DFT results

r²SCAN run on yttrium gold oxide YAuO2 (space group No. 166), (10-10) slab, 10.2 Å film finished: work function Φ = 4.59 eV
HSE06 run on LiNbO3-type ZnSnO3 (space group R3c), Mn substituting for Sn, 1 in 8 finished: calculated largest energy gap near the Fermi level = 3.470 eV, calculated HOMO-LUMO gap = 3.470 eV, total spin moment per cell = 3 Bohr magnetons, largest local magnetic moment (spin contribution) = 2.836 Bohr magnetons; vs measured: undoped ZnSnO3 (R3c): band gap = 3.4 eV
r²SCAN run on barium titanium oxide Ba2Ti2O5 (space group No. 123), neutral helium interstitial, 36-atom cell, from the pure elements finished: defect formation enthalpy ΔH_f = 1.09 eV
HSEsol run on Ti4CuGa5 (space group P4/m), (101) surface, 13.1 Å film finished: work function Φ = 3.83 eV
HSE12s run on strontium titanium oxide SrTiO3 (space group No. 11), (010) slab, 3.8 Å film finished: E_vac − E_VBM = 6.47 eV; vs measured: SrTiO3 (cubic perovskite, Pm-3m): ionisation energy = 7.5 eV ((001) face, photoelectron spectroscopy)
HSE06 run on BaAu2 intermetallic (space group No. 141), (110) slab, 9.4 Å film (remark: doubtful: it includes the strain energy of another functional's geometry) finished: specific surface energy = 0.45 J m-2
Hartree-Fock run on barium titanium oxide BaTiO3 (space group No. 20), magnesium at the barium position (site 1 of 2), 1 in 6 finished: calculated largest energy gap near the Fermi level = 12.80 eV, calculated HOMO-LUMO gap = 12.80 eV; vs measured: BaTiO3 (P4mm): band gap = 3.3 eV (n-type)
GGA-PBEsol run on CsCaSbBr6 (space group No. 149), (11-20) slab, 14.7 Å film finished: E_vac − E_VBM = 6.48 eV